First-principles data

Compound; Space group; System; Functional; Remark; Result; experiment
monoclinic HfSe2SnTe2; Pm, No. 6; -; r2SCAN+D3(BJ); -; formation energy -0.74 eV/atom; -
rhombohedral AlMg2NbO6; R3, No. 146; -; SevenNet-0 (machine-learned potential); -; formation energy -2.77 eV/atom; -
zinc-blende TiC; F-43m; (110) surface, 8.3 Å film; HSE06 hybrid DFT; doubtful: the step to a band edge, which was taken from another method's bands, may not hold here; electron affinity 3.08 eV; -
AsIIr; -; two-dimensional (2D) nanosheet; DFT (PBE); doubtful; density of states within about 0.4 eV of the Fermi level 0.667 states/eV per atom; -
orthorhombic ordered SnS0.25Se0.5Te0.25; Pmmm, No. 47; -; DFT-LDA; -; bulk modulus 58 GPa; -
Ni2SbTe2; P63/mmc; neutral H interstitial, 30-atom cell; DFT-LDA; -; density of states within about 0.4 eV of the Fermi level 0.537 states/eV per atom; -
trigonal ordered Sc0.5Ga0.5N(11-20) surface; P3m1, No. 156; 5.0 Å thick film; HSE03; -; electron affinity 2.57 eV; -
orthorhombic AuCu2Sn(001) surface; Cmcm, No. 63; 6.6 Å thick film; DFT (PBEsol); -; computed band gap 0.00 eV; -
trigonal Cd2Se2SnTe(11-20) surface; P3m1, No. 156; 8.4 Å thick film; DFT (PBEsol); -; "mean distance to the nearest neighbour 2.699 Å; distance between the film's outermost nuclei 7.342 Å; shortest distance between two atoms 2.608 Å"; -
rhombohedral CGe3; R3m, No. 160; phosphorus-for-germanium substitution (site 9 of 12), 8.33% P-doped; GFN1-xTB (tight binding); -; density of states within about 0.4 eV of the Fermi level 0.183 states/eV per atom; -
AlB2-type B2Y; -; -; r2SCAN+rVV10; -; "density of states within about 0.2 eV of the Fermi level 0.284 states/eV per atom; mean Fermi velocity 6.587 10⁵ m/s"; -
Ca2SeTe; R-3m; (11-20) surface, 6.5 Å film; DFT-LDA; -; electron affinity 2.86 eV; -
2H-MoTe2; P63/mmc, No. 194; antimony-for-tellurium substitution, sublattice concentration 1/16; rev-vdW-DF2; -; "lattice constant a 3.529 Å; lattice constant c 13.91 Å; mean distance from the doped site to its 3 nearest neighbours 2.776 Å; change in volume per atom -1.240 %"; -
monoclinic CuGaSeTe; Cc, No. 9; -; RPBE; -; computed band gap 0.33 eV; CuGaSeTe (I-42d): band gap = 1.5 eV (film, optical transmittance and reflectance)
monoclinic Ba2Ca5(100) surface; C2/m, No. 12; 6.6 Å thick film; DFT-LDA; -; work function 1.46 eV; -
rhombohedral AsClCuSc; R3m, No. 160; two-dimensional (2D) nanosheet, 2L; HSE06 hybrid DFT; -; computed band gap 0.00 eV; -
bcc Nb(111) surface; -; 4.8 Å thick film; DFT (PBEsol); -; "mean distance to the nearest neighbour 2.561 Å; distance between the film's outermost nuclei 3.301 Å; shortest distance between two atoms 2.501 Å"; -
CoSi2; -; (110) film, about 9 Å thick, with Ti for the outermost Si; r2SCAN meta-GGA; -; "density of states within about 0.2 eV of the Fermi level 0.434 states/eV per atom; spin polarisation near the Fermi level 3.55 %; largest spin moment on one atom 0.061 μB"; -
Ga3Al3P5As; P1; neutral Al vacancy (next to 1 As and 3 P), 24-atom cell; MS2; doubtful: the moment doesn't fit the electron count, so bands are partly filled on this k-mesh; "net spin moment of the cell 1.112 μB; largest spin moment on one atom 0.190 μB"; -
tetragonal GeHfO4(001) surface; I41/a, No. 88; 5.3 Å thick film; DFT (PBE); -; electron affinity 4.13 eV; -
monoclinic Cl3Ga4N3; Cm, No. 8; -; DFT-LDA; doubtful; hole mass (harmonic mean over directions) 5.162 m_e; -
tetragonal BiFS2Sr; P4/nmm, No. 129; -; rev-vdW-DF2; -; volume 22.9 Å³/atom; volume = 22.98 Å³/atom (300 K, diffraction)
monoclinic ordered Sn0.2Si0.3Ge0.5; C2, No. 5; -; DFT (PBEsol); -; formation energy 0.04 eV/atom; -
tetragonal ordered Hf0.75Zr0.25O2; P-42m, No. 111; indium-for-zirconium substitution, sublattice concentration 1/4; DFT-LDA; doubtful: it includes the strain energy of another functional's geometry; substitution energy 8.16 eV; -